Simulation summary

K3Ta2AsSe11 [Cc] was studied in revPBE, where its calculated E_gap equals 1.29 eV.
Within revTPSS, uvarovite (Ca3Cr2Si3O12) (remark: in its own antiferromagnetic order) is found to have a net magnetic moment μ of 0.00 μ_B/atom.
Within LAK, EuCdGeS4 [Ama2, no. 40] is found to have an a of 10.368 angstrom, a b-axis lattice constant of 10.330 angstrom and a c-axis lattice parameter of 6.559 angstrom.
CaMg2Bi2 [P-3m1] was studied in BLYP, where its calculated E_gap equals 0.48 eV.
Measurements on TlInTe2 (I4/mcm) find a band gap of 0.86 eV (indirect). Within B3LYP, tetragonal thallium indium ditelluride [I4/mcm, no. 140] (at the r2SCAN+rVV10 geometry) is found to have a calculated E_gap of 1.32 eV.
BaZnP2O7 (barium zinc pyrophosphate) [P-1, no. 2] was studied in revPBE, where its calculated smallest direct band-gap energy E_g,dir equals 4.43 eV.
When Rb2Cu2TiS4 (P42/mcm) is measured, the band gap is 2.19 eV (optical absorption). rubidium copper titanium sulfide (Rb2Cu2TiS4) [P42/mcm, no. 132] (single point on the r2SCAN geometry) was studied in LC-ωPBE, where its calculated E_gap equals 7.21 eV.
rock-salt vanadium monoxide was studied in PBE+U, where its calculated E_gap equals 1.90 eV.